Calculations on Heusler TiCo2Al (space group Fm-3m, cubic) with r2SCAN meta-GGA yield an enthalpy of formation of -0.61 eV per atom. Measurements on TiCo2Al (Fm-3m) find a formation enthalpy of -220 kJ/mol (powder, 298 K, high-temperature direct synthesis calorimetry).
With r2SCAN meta-GGA, we obtain for tetragonal Ti2Fe2Rh2AlGa (space group P-4m2, tetragonal) an enthalpy of formation of -0.67 eV per atom.